When BaCa2P2 in P-3m1 (+1.5% uniaxial strain along [11-20]) is calculated with MS-PBEl, the volume is 31.9 Å³ per atom.
When YHfNb2Ge2 in P4mm is calculated with HSEsol, the volume is 19.1 Å³ per atom.
We ran LDA on Ba3MgO in Pm-3m (-2% (001) biaxial strain) and found that its volume is 31.3 Å³ per atom.
When ordered In0.75Al0.25Sb in Pm is calculated with r2SCAN+D3(BJ), the volume is 33.1 Å³ per atom.
We ran PBEsol on Ge3Si7 in R3m and found that its volume is 20.8 Å³ per atom.
When Ba2SrV2O8 in R-3m is calculated with PET-MAD-S 1.6+D3(BJ) (machine-learned potential), the volume is 15.2 Å³ per atom.
We ran vdW-DF3-opt1 on Pd2AuZn in Cmmm and found that its volume is 14.9 Å³ per atom.
When CsClF6 in R-3 is calculated with PBEsol (remark: doubtful), the volume is 17.7 Å³ per atom.
When CdCN2 in R-3m is calculated with LDA, the volume is 12.7 Å³ per atom. When it is measured, the volume is 13.10 Å³/atom (diffraction).
We ran PBEsol+D3(BJ) on ordered Ga0.4Al0.6P0.2Sb0.8 in R3m and found that its volume is 26.2 Å³ per atom.
We ran BEEF-vdW on La2Cu2Sn in Immm and found that its volume is 24.5 Å³ per atom.
We ran LDA on iridium diboride in Pmmn and found that its volume is 9.3 Å³ per atom.